GaInO<sub>3</sub> [No. 8] (uniaxially strained by -1.6% along [001]) was studied in r²SCAN, where its volume equals 11.9 Å³ per atom. In experiments on unstrained GaInO3 (P63/mmc), the volume is 11.42 Å³/atom (diffraction).
hcp Al [No. 194] (-2.4% equibiaxial strain in (0001)) was studied in MEAM (force field), where its volume equals 16.2 Å³ per atom. Measurements on unstrained Al (Fm-3m) find a volume of 16.60 Å³/atom (diffraction).
layered perovskite O<sub>4</sub>RuSr<sub>2</sub> [No. 139] (-2.25% equibiaxial strain in (001)) was studied in MACE-MPA-0 (machine-learned potential), where its volume equals 13.7 Å³ per atom. In experiments on unstrained O4RuSr2 (I4/mmm), the volume is 13.55 Å³/atom (100 K, diffraction).
Ge<sub>6</sub>SSe<sub>2</sub>Te<sub>3</sub> [No. 12] was studied in PET-OMat-S (machine-learned potential), where its volume equals 24.5 Å³ per atom.